First-principles data

- Li2CaI4 in C2/m: LDA (VWN) calculated band gap 3.67 eV
- Al₄NiCuRh₆ in I4/mmm, No. 139, ε_biax = -2.25% in the (100) plane: PBEsol net magnetic moment 0.14 μB/atom
- NaGeO₆I in P312, No. 149, -3% equibiaxial strain in (0001), other strain components zero: r2SCAN+D3(BJ) calculated smallest direct gap 4.214 eV
- AuLaSeTe in R-3m, No. 166, in the unit cell of LaAgSeTe: SevenNet-l3i5 (machine-learned potential) (remark: without LO-TO splitting) highest zone-center phonon frequency 158 cm-1
- RuMo₅ in P4/mmm, No. 123, in the unit cell of Ta₅Ru: r2SCAN+SOC density of states within about 0.2 eV of the Fermi level 1.052 states/eV per atom
- ZnLa₂BaS₅ in I4/mcm, No. 140: PET-MAD-S 1.6 (machine-learned potential) volume 24.3 Å³/atom; vs measured: volume 24.20 Å³/atom (diffraction)
- ZnBiS2Cl in C2/m: SevenNet-l3i5 (machine-learned potential) volume 22.2 Å³/atom
- BeMg3S2Se2 in R3m: PET-OMAD-S (machine-learned potential) bulk modulus 56 GPa